Simulation summary

crystal  symmetry  case  theory  remark  result  measured
AgAlSeSO8  C2/m  C2/m order with 0% unlike pairs  r²SCAN  doubtful: it relaxed to a cell whose proportions differ from the given one's by over 8%  ΔE_f -1.47 eV per atom  -
Sr2ScAgO6  Fm-3m  -  HSE  -  computed band gap 1.86 eV  -
C2H7N3O2  P-1  -  r2SCAN+D3(BJ)  -  average electron effective mass 3.22 m₀  -
Pt5ZnP  P4/mmm  at 2.5 GPa  DFT-LDA  -  DOS near E_F (about ±0.2 eV) 0.457 states/eV per atom  -
Ga2TeSe  P63mc  -  PET-OMat-S+D3(BJ) (machine-learned potential)  without LO-TO splitting  maximum zone-center phonon frequency (no LO-TO splitting) 286 1/cm  -
Mo3S2Te4  P3m1  at 3 GPa  r2SCAN+D3(BJ)  -  volume change -5.986 %  -
MgZn3SeTe3  P3m1  -  r²SCAN  -  computed minimum direct band gap 1.185 eV  -
TaNb3P8  P1  +1.2% biaxial strain in the (001) plane  r²SCAN  -  a-axis lattice constant 4.783 Å; cell length b 6.664 Å; unit-cell edge length c 6.787 Å; crystal density 6.015 g/cm^3; avg. NN distance r_NN 2.467 Å; minimum distance from Nb to its nearest neighbors 2.580 Å  -
Pt3Ni4Cu  I4/mmm  -  rVV10  -  μ_orb of the most magnetic element 0.031 Bohr magnetons; Hill-averaged Poisson ratio 0.328; longitudinal sound speed in the polycrystalline material 4.630 km s⁻¹; v_t (polycrystal) 2.344 km s⁻¹; Debye temperature Θ_D from the average sound velocity 330.3 K  -
ZrNiSn half-Heusler  -  -  r²SCAN  -  computed minimum direct band gap 1.136 eV  smallest direct gap 1.0 eV (half-Heusler, single crystal, optical reflectivity with Kramers-Kronig analysis)
MgSc2SnO6  P-6m2  -  GGA-PBEsol  -  mean atomic volume 11.9 Å^3/atom  -
HfPd2In  P4/mmm  -  HSE  -  mean atomic volume 18.2 Å^3/atom  -
P2Se  P-3m1  -  rev-vdW-DF2  -  ΔE_f 0.06 eV per atom  -
Li3NbS2Se2  Cc  Cc order with 53% unlike pairs  PBE0  doubtful: it includes the strain energy of another functional's geometry  relative energy vs. Cmm2 ordering 0.971 meV/atom  -
Bi2Se3  P-3m1  -  r2SCAN0  -  computed band gap 1.58 eV  Bi2Se3 (tetradymite, R-3m): band gap 0.27 eV (298 K)
Co3Pt2Cu2  C2/m  -  MACE-MPA-0 (machine-learned potential)  -  lowest optical phonon frequency at Γ (imaginary shown as negative) 79.75 1/cm  -
FeB2  R-3m  -  SCAN  -  DOS near E_F (about ±0.2 eV) 0.555 states/eV per atom  -
Fe2Ru2Pt4Ni5  Cm  -  PET-OMat-S (machine-learned potential)  without LO-TO splitting  maximum zone-center phonon frequency (no LO-TO splitting) 253 1/cm  -
C6H28N6S6Ge2  P-1  on the lattice of C6H28N6S6Sn2  DD-r2SCANH  -  computed band gap 5.09 eV  -
Ti3Nb3CN5  P3m1  -  r2SCAN+rVV10  doubtful: it includes the strain energy of another functional's geometry  ΔE_f -1.53 eV per atom  -
cubic perovskite LaCuO3  -  at 8 GPa  DFT-LDA  -  mean atomic volume 10.6 Å^3/atom  LaCuO3 (P4/mmm) at ambient pressure: volume 11.59 Å³/atom (diffraction)
MoNi5Al4  P4/mmm  +1.5% biaxial strain in the (001) plane  HSE  -  DOS near E_F (about ±0.2 eV) 0.370 states/eV per atom  -
NbPt2  Immm  -  DFT-LDA  -  DOS near E_F (about ±0.2 eV) 0.551 states/eV per atom; avg. Fermi velocity v_F 6.123 10⁵ m/s  -
C2F3N  Cmc21  at 3 GPa  DFT-LDA  doubtful  hole effective mass (harmonic mean over directions) 4.478 m₀  -